SrAl2PbO6 (space group P4/mmm), at 1.5 GPa | PET-OMat-S (machine-learned potential) | volume per atom: 11.1 A^3/atom
HfTiIr2Si4 (space group Pm), -2% uniaxial strain along [010] | r2SCAN meta-GGA | lattice constant a: 4.708 Å | unit cell dimension b: 3.801 Å | lattice parameter c: 6.528 Å | ρ: 10.28 g/cm^3 | mean distance to the closest neighbouring atom: 2.415 Å | shortest Hf–neighbor distance in the first coordination shell: 2.465 Å
hexagonal ordered Hf$_{0.5}$Zr$_{0.5}$N (space group P$\bar{6}$m2), +3.6% uniaxial strain along [0001] | DFT (PBE) | minimum optical phonon frequency ω$_{min}$ at the Γ point (imaginary modes negative): 145.0 cm⁻¹
cubic ordered Cs$_{0.25}$K$_{0.75}$Cl (space group Pm$\bar{3}$m), -1.6% biaxial strain in the (001) plane | DFT (PBE) (remark: without LO-TO splitting) | highest-frequency Γ mode without LO–TO splitting: 173 cm⁻¹
monoclinic ScSbSeTe$_{2}$ (space group P2$_{1}$/m), -4.5% biaxial strain in the (001) plane | r2SCAN+D3(BJ) | maximum distance from Sc to its first-shell neighbors: 3.008 Å | strain component in the direction normal to (001): 4.414 %
tetragonal ordered CsSnCl$_{1.5}$Br$_{1.5}$ (space group P$\bar{4}$m2) | HSE06@PBE | calculated smallest direct gap: 1.435 eV [expt.: CsSnCl1.5Br1.5 (alloy, Pm-3m): band gap 2.26 eV (diffuse reflectance)]
monoclinic Ge$_{2}$SiN$_{4}$ (space group P2$_{1}$/m), +0.8% biaxial strain in the (001) plane | DFT-LDA | electron effective mass: 0.35 m_e
monoclinic Al$_{3}$GaIn$_{2}$N$_{6}$ (space group Cm), +3% shear strain between [100] and [010] | PBE+D3 | calculated band gap: 1.67 eV
orthorhombic Sn$_{2}$ScCuO$_{6}$ (space group Amm2) | HSE03 | calculated smallest direct gap: 1.787 eV
Ge2As2Te5 (space group P-3m1), +2.4% biaxial strain in the (0001) plane, other dimensions held | DFT-LDA (remark: without LO-TO splitting) | highest-frequency Γ mode without LO–TO splitting: 184 cm⁻¹
Heusler InCu$_{2}$Lu (space group Fm$\bar{3}$m), at 5 GPa | DFT (PBEsol) | minimum optical phonon frequency ω$_{min}$ at the Γ point (imaginary modes negative): 141.0 cm⁻¹
hexagonal tantalum nitride (space group P6$_{3}$/mmc), on the lattice of MoN | r2SCAN meta-GGA | density of states within about 0.2 eV of the Fermi energy: 0.191 states/eV per atom
PbZnSSe (space group R3m) | PET-MAD-S 1.6 (machine-learned potential) | minimum optical phonon frequency ω$_{min}$ at the Γ point (imaginary modes negative): 32.01 cm⁻¹
hcp cadmium (space group P6$_{3}$/mmc), +2% biaxial strain in the (0001) plane | AM05 (remark: without LO-TO splitting) | highest-frequency Γ mode without LO–TO splitting: 131 cm⁻¹
triclinic Mn$_{3}$Na$_{2}$O$_{7}$ (space group P$\bar{1}$) | PBE+U | volume per atom: 12.0 A^3/atom [expt.: volume 11.43 Å³/atom (diffraction)]
LaCd4 (space group I4/mmm), +5.4% shear strain between [100] and [001] | PET-OMAD-S (machine-learned potential) | strain-induced change in total energy: 6.385 meV/atom | shearing stress: 1.523 GPa
ordered InSe$_{0.5}$S$_{0.5}$, 2D form | HSE06@PBE (remark: doubtful) | ionization energy: 6.72 eV
InGa2B3N6 (space group P3m1) | r2SCAN meta-GGA | calculated band gap: 0.88 eV
face-centered cubic tantalum | r2SCAN meta-GGA | density of states within about 0.2 eV of the Fermi energy: 1.105 states/eV per atom | mean Fermi velocity ⟨v$_{F}$⟩: 5.830 10⁵ m/s | energy relative to the body-centred cubic (bcc) structure: 233.6 meV/atom
cubic VTiLa$_{2}$O$_{6}$ (space group Fm$\bar{3}$m) | WC | magnetic moment per atom: 0.16 μ_B/atom
tetragonal ZnSnO$_{2}$ (space group P4mm) | r2SCAN meta-GGA (remark: doubtful) | harmonic average of the effective mass of holes over crystal directions: 1.823 m_e
tetragonal Pt$_{6}$CoMn (space group P4/mmm), +2.25% shear strain between [001] and [100] | PET-OMat-S (machine-learned potential) | strain-induced change in total energy: 2.334 meV/atom | shearing stress: 2.230 GPa
B2 CdAu (space group Pm$\bar{3}$m), +0.5% biaxial strain in the (110) plane | r2SCAN meta-GGA | ρ: 13.50 g/cm^3 | mean distance to the closest neighbouring atom: 2.904 Å | shortest Au–neighbor distance in the first coordination shell: 2.904 Å | maximum distance from Au to its first-shell neighbors: 2.922 Å | strain component in the direction normal to (110): -0.449 % [expt.: unstrained CdAu (trigonal, P31m): density 14.02 g/cm³ (298 K, X-ray density, X-ray diffraction)]
GaAl2Sb3 (space group Cc) | DFT (PBE) | volume per atom: 30.2 A^3/atom
orthorhombic ordered Sn$_{0.25}$Si$_{0.25}$Ge$_{0.5}$ (space group Pmm2), at 4 GPa | DFT (PBE) | lattice constant a: 4.074 Å | unit cell dimension b: 4.111 Å | lattice parameter c: 5.799 Å | ρ: 4.993 g/cm^3 | mean distance to the closest neighbouring atom: 2.468 Å | shortest Ge–neighbor distance in the first coordination shell: 2.425 Å
rhombohedral ordered Ga$_{0.4}$Al$_{0.6}$As$_{0.8}$Sb$_{0.2}$ (space group R3m) | DFT (PBEsol) (remark: doubtful: the gap is so narrow that the bands may be inverted) | harmonic average of the effective mass of holes over crystal directions: 0.188 m_e
rhombohedral ordered Cd$_{0.5}$Zn$_{0.5}$Se (space group R3m), +1.5% biaxial strain in the (0001) plane | PW91 | volume per atom: 27.3 A^3/atom
trigonal zinc silicon nitride (space group P3m1) | revPBE | harmonic average of the effective mass of holes over crystal directions: 0.582 m_e | G$_{H}$: 84.60 GPa | E$_{VRH}$: 214.7 GPa | stiffness matrix element C11: 282.1 GPa | stiffness matrix element C12: 108.6 GPa
Pt2NiGe2 (space group Amm2), at 7.5 GPa | DFT (PBE) | maximum distance from Ge to its first-shell neighbors: 2.695 Å | relative volume change: -4.404 %
monoclinic In$_{6}$Se$_{7}$ (space group P2$_{1}$/m), at 0.5 GPa | DFT-LDA | calculated band gap: 0.00 eV [expt.: In6Se7 (P21/m) at ambient pressure: band gap 0.77 eV (20 K, microtransmittance)]
rhombohedral V$_{2}$Ta$_{2}$C$_{3}$Si (space group R3m) | PET-OMAD-S (machine-learned potential) | volume per atom: 11.2 A^3/atom
rhombohedral Hg$_{2}$Cd$_{5}$S$_{7}$ (space group R3m) | Stillinger-Weber (force field) | stiffness matrix element C44: 32.86 GPa | Hill-averaged Poisson ratio: 0.260 | v$_{L}$ (polycrystal): 4.434 km/s | v$_{t}$ (polycrystal): 2.524 km/s | elastic-constant Debye temperature T$_{D}$: 285.9 K